First-principles data

When S3 W1 (Pm$\bar{3}$m, No. 221) is calculated with GFN1-xTB (tight binding), the volume is 25.4 A^3/atom.
When NaHgP (P63mc) is calculated with PET-OMAD-S (machine-learned potential), the volume is 25.1 A^3/atom.
When Pb1 Sb2 Si1 (R3m, No. 160) (under 2 GPa pressure) is calculated with rev-vdW-DF2, the volume is 29.2 A^3/atom.
When Al1 Zn1 (R$\bar{3}$m, No. 166) is calculated with optB88-vdW, the volume is 16.2 A^3/atom.
We ran DFT-PBEsol on Al4 Co1 Ir1 Ni2 (Pmmm, No. 47) and found that its volume is 12.1 A^3/atom.
When diamond cubic Sn (+1.5% biaxial strain parallel to (001)) is calculated with DFT (LDA), the volume is 34.8 A^3/atom. In experiments on unstrained Sn (Fd-3m), the volume is 34.19 Å³/atom (diffraction).
When ordered Mg$_{0.5}$Zn$_{0.5}$O (Cm, No. 8) is calculated with SevenNet-l3i5 (machine-learned potential), the volume is 12.3 A^3/atom.
We ran rev-vdW-DF2 on Ni2AsCl (P4mm) and found that its volume is 17.0 A^3/atom.
We ran PET-MAD-S 1.6+D3(BJ) (machine-learned potential) on Bi2Te3 (R-3m) and found that its volume is 35.0 A^3/atom. In experiments on Bi2Te3 (R-3m), the volume is 33.95 Å³/atom (diffraction).
When Mo1 Pt1 Se4 (P2/m, No. 10) (under 1 GPa pressure) is calculated with GFN1-xTB (tight binding), the volume is 19.8 A^3/atom.
When Ga1 In5 N6 (P3m1, No. 156) is calculated with PET-MAD-S 1.6 (machine-learned potential), the volume is 14.9 A^3/atom.
We ran SevenNet-l3i5 (machine-learned potential) on Ti3CoSi8 (Pm-3m) and found that its volume is 16.4 A^3/atom.
We ran PET-OMAD-S (machine-learned potential) on ZrW2MoN4 (P3m1) (+3% uniaxial strain along [11-20]) and found that its volume is 10.5 A^3/atom.
When Li2 Si1 (R$\bar{3}$m, No. 166) (ε_[0001] = -1%, uniaxial) is calculated with DFT-PBE, the volume is 16.9 A^3/atom.
We ran DFT-PBE on B2 Co3 Y1 (P6/mmm, No. 191) and found that its volume is 10.9 A^3/atom. Experimentally, it has a volume of 11.11 Å³/atom (diffraction).
We ran PET-OMat-S (machine-learned potential) on ordered Ga$_{0.4}$Al$_{0.6}$Sb (Cm, No. 8) (-3% biaxial strain parallel to (001)) and found that its volume is 29.0 A^3/atom.
We ran DFT (LDA) on Br3 Cs2 F3 In2 (R3m, No. 160) (+2.4% biaxial strain parallel to (0001)) and found that its volume is 26.7 A^3/atom.
When Ca7 Ir2 Ni1 O12 (R32, No. 155) is calculated with PBE+U, the volume is 12.7 A^3/atom.
When Pb4S3Se (Pmmm) (-1.2% biaxial strain in the (001) plane) is calculated with DFT-r2SCAN, the volume is 27.0 A^3/atom.
When Sr2ZrRuO6 (I4/m) is calculated with vdW-DF, the volume is 13.7 A^3/atom.
When Fe2 Pd1 Pt1 (Pmm2, No. 25) is calculated with DFT-PBEsol, the volume is 13.3 A^3/atom.
We ran SevenNet-0 (machine-learned potential) on TiTaNb2Co8 (P3m1) and found that its volume is 12.6 A^3/atom.
We ran DFT (LDA) on Al1 Ga1 Se2 Te1 (R3m, No. 160) and found that its volume is 22.9 A^3/atom.
When Al1 Ga2 In3 Sb6 (P3m1, No. 156) is calculated with DFT-PBEsol, the volume is 31.7 A^3/atom.
We ran PET-MAD-S 1.6 (machine-learned potential) on AlB4As5 (R3m) and found that its volume is 15.3 A^3/atom.
When Mo1 Se4 Sn1 (P$\bar{6}$m2, No. 187) (+1.5% biaxial strain parallel to (0001)) is calculated with rev-vdW-DF2, the volume is 23.3 A^3/atom.
We ran PET-OMat-S (machine-learned potential) on Cd3 Se2 Te2 Zn1 (Cmm2, No. 35) (-0.5% biaxial strain parallel to (010)) and found that its volume is 31.1 A^3/atom.
When anti-PbCl2-type Rb$_2$Te is calculated with DFT-PBEsol, the volume is 44.8 A^3/atom.
We ran PET-OMAD-S (machine-learned potential) on Cd4 S1 Se1 Te2 (Pm, No. 6) (+2.4% biaxial strain parallel to (001)) and found that its volume is 30.8 A^3/atom.
When Nb5 Ru7 Ta1 Ti1 (Amm2, No. 38) is calculated with DFT-r2SCAN, the volume is 15.6 A^3/atom.
We ran PET-MAD-S 1.6 (machine-learned potential) on Pb2SSe (R-3m) (-0.5% uniaxial strain along [1-100]) and found that its volume is 28.1 A^3/atom.
We ran DFT-PBEsol on ordered PbSe$_{0.875}$Te$_{0.125}$ (C2/m, No. 12) and found that its volume is 28.9 A^3/atom.